Computed values

According to r2SCAN, ZrTi4Pd5 (P4/mmm) has a bulk resistivity times mean free path along the axis where the product is largest of 14.0 ×10⁻¹⁶ Ω m².

According to r2SCAN, YPd3As2 (C2/m) has an As 4p orbital occupancy per atom of 3.7 and an occupied As 4p band center relative to the Fermi level of -4.34 eV.

According to r2SCAN, Ca<sub>3</sub>Rh<sub>2</sub>Zn (No. 167) has a Bader partial charge averaged over Ca sites of 1.31 e, a Bader partial charge averaged over Rh sites of -1.65 e and a Bader partial charge averaged over Zn sites of -0.63 e.

According to r2SCAN+rVV10, Rb3Mn2Se4 (C2/c) has a plasma frequency of 0.84 eV, a root-mean-square Fermi velocity of 1.73 ×10⁵ m/s, a product of resistivity and mean free path of 145 ×10⁻¹⁶ Ω m², an ω<sub>p</sub>,min of 0.31 eV, a largest intraband plasma frequency of 1.39 eV and a best-axis ρλ of 62.7 ×10⁻¹⁶ Ω m².

According to r2SCAN, TaMn<sub>4</sub>Ir (No. 216) has a reflectance at 450 nm of 55 %, a reflectance at 550 nm of 60 %, a reflectance at 633 nm of 63 % and a reflectance at 650 nm of 63 %.

At the r2SCAN+rVV10 level, CaYAuTe<sub>3</sub> (No. 12) shows a volume of 29.6 Å³/atom.

At the r2SCAN+rVV10 level, Cs<sub>3</sub>TlTh<sub>2</sub>Te<sub>6</sub> (No. 12) shows a ΔE<sub>hull</sub> of 9 meV atom⁻¹, an atomization energy per atom of 4.02 eV/atom, a crystallographic density D<sub>x</sub> of 5.91 g/cm^3 and a formation energy E<sub>f</sub> calculated with spin–orbit coupling (SOC) of -1.309 eV/atom.

When La3Ni2O7 (bilayer Ruddlesden-Popper (2222), Cmcm) is measured, the bulk modulus is 143.6 GPa (single crystal, high-pressure single-crystal XRD). At the r2SCAN+U level, La3Ni2O7 (I4/mmm) shows a bulk modulus of 173 GPa.